Formula; Symmetry; System; experiment; Functional; Remark; Result
K2FeGe3Se8; P21; -; -; HSE06; -; "unit cell dimension a 7.542 Å; b 13.039 Å; unit-cell parameter c 17.831 Å; crystallographic angle β 97.71 °"
chalcopyrite silver indium diselenide; -; -; formation enthalpy -241.8 kJ/mol; MS2; -; enthalpy of formation -0.35 eV per atom
monoclinic Pb2Nb2O3(SeO3)4; C2/c, monoclinic; -; volume 15.45 Å³/atom (293 K, diffraction); revPBE+D3; D3 may have made this false; mean atomic volume 15.8 Å³/atom
C14 CaMg2; -; -; a = 6.232, c = 10.12 Å (MgZn2 type (C14)); rVV10; -; "unit cell dimension a 6.200 Å; unit-cell parameter c 9.955 Å"
rhombohedral tetraboron carbide; -; -; a = 5.599, c = 12.075 Å (rhombohedral); MS2; -; "unit cell dimension a 5.609 Å; unit-cell parameter c 12.074 Å"
tetragonal PdSn2; I4_1/acd, tetragonal; -; formation enthalpy -150 kJ/mol (at 300 K, by direct drop calorimetry); r2SCAN; -; enthalpy of formation -0.32 eV per atom
zincblende manganese monosulfide; -; -; -; HSE06+D3; -; theoretical min. direct gap 3.36 eV
B2 HfCo; Pm-3m, cubic; -; formation enthalpy -85.6 kJ/mol, or -0.4436 eV/atom (298 K, direct synthesis calorimetry); PET-OMat (a learned potential that was trained on PBE), at its own relaxed structure and not DFT's; -; enthalpy of formation -0.40 eV per atom
trigonal RbAg2SbS4; P3_221, trigonal; -; -; r²SCAN+rVV10; -; energy required to separate the solid into free neutral atoms 3.27 eV per atom
monoclinic KZn4(BO3)3; P2/c, monoclinic; -; -; revPBE+D3; -; enthalpy of formation -1.85 eV per atom
OsAl2; I4/mmm; -; -; LAK; -; enthalpy of formation -0.68 eV per atom
211 MAX phase vanadium aluminium carbide; -; -; shear modulus 116 GPa, Young's modulus 277 GPa (polycrystal, ultrasonic speeds of sound), Poisson's ratio 0.2 (211 MAX phase); OFR2; -; "isotropic modulus of rigidity 136 GPa; Young's modulus (isotropic average) 328 GPa; polycrystalline Poisson's ratio ν 0.204; c11 347 GPa; c12 85.0 GPa; c13 114 GPa"
HoRh2; Fd-3m; -; -; BEEF-vdW, with its ensemble's spread; -; enthalpy of formation -0.76 eV per atom
BaAl4Se7; Pc; -; -; PBEsol; -; "unit cell dimension a 7.626 Å; b 6.498 Å; unit-cell parameter c 14.650 Å; crystallographic angle β 121.20 °"
monoclinic iodine chloride; P2_1/c, monoclinic; -; -; HSE06+D3; -; "unit cell dimension a 11.904 Å; b 4.294 Å; unit-cell parameter c 11.622 Å; crystallographic angle β 116.59 °"
B1 rubidium fluoride; -; -; zone-centre TO phonon 154 cm⁻¹; r2SCAN; -; TO phonon frequency at Γ 157 cm⁻¹
B2 YIr; -; -; -; r²SCANh; in its own antiferromagnetic order; net magnetic moment μ 0.00 μ_B/atom
EuF3; Pnma; -; -; revPBE+D3; -; net magnetic moment μ 1.50 μ_B/atom
hcp erbium metal; -; -; a = 3.56, c = 5.595 Å (hexagonal); BLYP; -; "unit cell dimension a 3.616 Å; unit-cell parameter c 5.598 Å"
Cu2CdSiS4; Pmn21; -; band gap 2.45 eV (wurtz-stannite, 300 K, indirect); HSEsol; -; theoretical energy gap 2.36 eV
zinc-blende GaAs; F-43m; -; zone-centre TO phonon 269 cm⁻¹ (zincblende, 300 K, high-resistivity, oscillator fit to infrared data); MS2; -; TO phonon frequency at Γ 268 cm⁻¹
bcc wolfram; -; -; bulk modulus 307 GPa; optB88-vdW; -; bulk modulus B0 307 GPa
monoclinic lanthanum magnesium titanate; P2_1/c, monoclinic; geometry optimized with r2SCAN; -; HSE06; -; theoretical energy gap 4.93 eV
orthorhombic La3CuO2S3; Pnma, orthorhombic; -; a = 14.032, b = 3.934, c = 12.521 Å (diffraction, on the paper's own axes); optB86b-vdW; -; "unit cell dimension a 13.979 Å; b 3.917 Å; unit-cell parameter c 12.440 Å"